Formula; Space group; Case; Functional; Result; experiment
ε-TiH2; -; -; PBE; "cell length a 3.203 Å; lattice parameter c 4.205 Å; calculated density 3.841 g/cm3; nearest-neighbor distance averaged over all atoms 1.915 Å"; a = 3.2, c = 4.27 Å (80 K), density = 3.91 g/cm³ (face-centred tetragonal)
KCaZrTaO6; F-43m; at 4 GPa; r2SCAN; "cell length a 8.063 Å; calculated density 5.668 g/cm3; nearest-neighbor distance averaged over all atoms 2.155 Å; d_min(Ca–first shell) 2.851 Å; longest Ca bond length in the first coordination shell 2.851 Å; (V − V_0)/V_0 -2.045 %"; -
zinc-blende InP; F-43m; -; PBEsol; "cell length a 5.879 Å; calculated density 4.766 g/cm3; nearest-neighbor distance averaged over all atoms 2.546 Å; d_min(P–first shell) 2.546 Å; longest P bond length in the first coordination shell 2.546 Å"; a = 5.869 Å (cubic), density = 4.787 g/cm³ (300 K)
orthorhombic HfZrO4; Cmmm; +3% strain applied along the [100] axis; PBEsol; "cell length a 7.032 Å; b-axis lattice constant 6.855 Å; lattice parameter c 3.190 Å; calculated density 7.208 g/cm3; nearest-neighbor distance averaged over all atoms 2.091 Å; d_min(Hf–first shell) 2.072 Å"; -
orthorhombic IrNiGeSi; Pmc21; +1.2% strain applied along the [001] axis; r2SCAN; "cell length a 3.377 Å; b-axis lattice constant 5.981 Å; lattice parameter c 5.474 Å; calculated density 10.56 g/cm3; nearest-neighbor distance averaged over all atoms 2.368 Å; d_min(Ge–first shell) 2.353 Å"; -
orthorhombic Mo3ReS8; Pmm2; (010) plane strained biaxially by -2%; PBE+D3(BJ); "cell length a 3.071 Å; b-axis lattice constant 12.15 Å; lattice parameter c 5.341 Å; calculated density 6.085 g/cm3; nearest-neighbor distance averaged over all atoms 2.384 Å; d_min(Mo–first shell) 2.385 Å"; -
rhombohedral KLiTa2O6; R32; at a pressure of 2 GPa; PBEsol; "cell length a 5.458 Å; lattice parameter c 13.70 Å; calculated density 7.104 g/cm3; nearest-neighbor distance averaged over all atoms 2.059 Å; d_min(Ta–first shell) 1.965 Å; longest Ta bond length in the first coordination shell 1.995 Å"; -
CuPt-ordered Ga2PAs; R3m; +1.5% biaxial strain in the (11-20) plane; PBEsol; "cell length a 3.959 Å; lattice parameter c 19.51 Å; calculated density 4.667 g/cm3; nearest-neighbor distance averaged over all atoms 2.397 Å; d_min(As–first shell) 2.431 Å; longest As bond length in the first coordination shell 2.476 Å"; -
monoclinic In4Ga2P3As3; Cm; (001) plane strained biaxially by -1.5%; LDA; "cell length a 17.61 Å; b-axis lattice constant 4.027 Å; lattice parameter c 8.261 Å; calculated density 5.331 g/cm3; nearest-neighbor distance averaged over all atoms 2.452 Å; d_min(As–first shell) 2.426 Å"; -
monoclinic RuRh; P2/m; (010) plane strained biaxially by +1.5%; PBE; "cell length a 6.495 Å; b-axis lattice constant 2.698 Å; lattice parameter c 6.509 Å; calculated density 11.92 g/cm3; nearest-neighbor distance averaged over all atoms 2.657 Å; d_min(Rh–first shell) 2.674 Å"; -
monoclinic LuScTa2O8; P2; (001) plane strained biaxially by -2.25%; PBEsol; "cell length a 4.779 Å; b-axis lattice constant 5.550 Å; lattice parameter c 5.236 Å; calculated density 8.500 g/cm3; nearest-neighbor distance averaged over all atoms 1.954 Å; d_min(Sc–first shell) 2.087 Å"; -
rhombohedral Ru4Ge3Si; R3; (0001) plane strained biaxially by -2%; r2SCAN; "cell length a 6.712 Å; lattice parameter c 8.382 Å; calculated density 9.907 g/cm3; nearest-neighbor distance averaged over all atoms 2.424 Å; d_min(Ru–first shell) 2.421 Å; longest Ru bond length in the first coordination shell 2.961 Å"; -
rhombohedral Ta5Al2C3; R-3m; at a pressure of 8 GPa; PBE; "cell length a 3.066 Å; lattice parameter c 49.23 Å; calculated density 12.37 g/cm3; nearest-neighbor distance averaged over all atoms 2.303 Å; d_min(C–first shell) 2.165 Å; longest C bond length in the first coordination shell 2.202 Å"; -
trigonal Cd3ZnSe4; P3m1; -; PBE; "cell length a 4.297 Å; lattice parameter c 14.14 Å; calculated density 5.277 g/cm3; nearest-neighbor distance averaged over all atoms 2.609 Å; d_min(Se–first shell) 2.488 Å; longest Se bond length in the first coordination shell 2.686 Å"; -
hexagonal ZnS; P63mc; (0001) plane strained biaxially by +0.8%; r2SCAN; "cell length a 3.840 Å; lattice parameter c 49.55 Å; calculated density 4.091 g/cm3; nearest-neighbor distance averaged over all atoms 2.336 Å; d_min(Zn–first shell) 2.335 Å; longest Zn bond length in the first coordination shell 2.346 Å"; "unstrained ZnS (16-layer polytype, P63mc): a = 3.82, c = 50.08 Å (diffraction); unstrained ZnS (wurtzite, P63mc): density = 4.0859 g/cm³ (298 K, X-ray diffraction)"
monoclinic Pb4SnTe5; C2/m; (100) plane strained biaxially by -0.5%; PBEsol; "cell length a 15.11 Å; b-axis lattice constant 4.510 Å; lattice parameter c 11.05 Å; calculated density 8.031 g/cm3; nearest-neighbor distance averaged over all atoms 3.180 Å; d_min(Sn–first shell) 3.150 Å"; -